Calculated properties

DFT (r2SCAN) run on Y2Fe2Br [P63/mmc] finished: atomic volume = 22 Å^3/atom
DFT-PBE run on LaSc6S8 [R-3] finished: atomic volume = 23 Å^3/atom
r2SCAN+U run on Cs4NiO2Br3 [P-1] finished: atomic volume = 37 Å^3/atom
hybrid DFT (HSE06) run on MgBeTeS [P3m1] finished: magnetization M = 0.0 μ_B/atom
DFT (r2SCAN) run on Cs2CuAuS2 [C2/m] finished: heat of formation = -0.9 eV/atom
DFT (r2SCAN) run on Re7CoN2 [P-6m2] finished: magnetization M = 0.0 μ_B/atom
r2SCAN+rVV10 run on Cs2CuCo(CN)6 [Fm-3m], spin polarization neglected finished: heat of formation = -0.1 eV/atom
r2SCAN+U run on Li5Al3Mo2O10 [C2/m] finished: atomic volume = 9 Å^3/atom
hybrid DFT (HSE06) run on BaSn2As2 [P-3m1] finished: heat of formation = -0.5 eV/atom
r2SCAN+U run on MnFeO3(OH) [Pc] finished: largest atomic magnetic moment = 3.92 μB, μ_0M_s = 0.00 T, energy by which FM order is favored over the best competing order = -59.7 meV per magnetic atom
r2SCAN+rVV10 run on Tl3InAs2 [P-1], spin polarization neglected finished: volumetric mass density = 8.42 g/cm³, cohesive energy = 2.74 eV/atom, density of states at the Fermi level = 0.035 per eV per atom
DFT-PBE run on inverse spinel MgIn2S4 [Imma] finished: volumetric mass density = 4.17 g/cm³, formation energy ΔEcp relative to the most competing phases = 93 meV atom⁻¹, cohesive energy = 3.36 eV/atom; vs experimental value: MgIn2S4 (spinel, Fd-3m): density 4.132 g/cm³ (X-ray density)
DD-r2SCANH with spin-orbit coupling run on BaHg2F6 [P-6] finished: offset of the lowest direct gap above the band gap computed with DD-r²SCANH = 0.17 eV
HSEsol run on rock-salt BaS [Fm-3m] finished: atomic volume = 32 Å^3/atom; vs experimental value: volume 32.58 Å³/atom (diffraction)
hybrid DFT (HSE06) run on La2Mg9Sb8 [C2] finished: calculated energy gap = 0.8 eV
r2SCAN+U run on BaFe2O4 [I-4] finished: volumetric mass density = 4.30 g/cm³; vs experimental value: BaFe2O4 (hexagonal, P63/mmc): density 4.78 g/cm³ (298 K, X-ray)
DFT (r2SCAN) run on Y6Co2In [Immm] finished: volumetric mass density = 5.47 g/cm³, formation energy ΔEcp relative to the most competing phases = 11 meV atom⁻¹, cohesive energy = 4.29 eV/atom, density of states at the Fermi level = 0.67 per eV per atom
DFT (r2SCAN) run on SrRhF6 [R-3] finished: volumetric mass density = 4.08 g/cm³, cohesive energy = 4.24 eV/atom
DFT-PBE run on Cs2ReOF4 [P4/mmm] finished: magnetization M = 0.0 μ_B/atom
DFT (r2SCAN) run on Fe3Co4Ga [Im-3m] finished: heat of formation = -0.2 eV/atom
r2SCAN+rVV10 run on YFeSi [P4/nmm], spin polarization neglected finished: atomic volume = 17 Å^3/atom
hybrid DFT (HSE06) run on Ba3WO6 [R-3] finished: magnetization M = 0.0 μ_B/atom
r2SCAN+U run on SrCoF6 [R-3m] finished: atomic volume = 12 Å^3/atom
DFT (r2SCAN) run on Si2B2ON4 [C2] finished: atomic volume = 12 Å^3/atom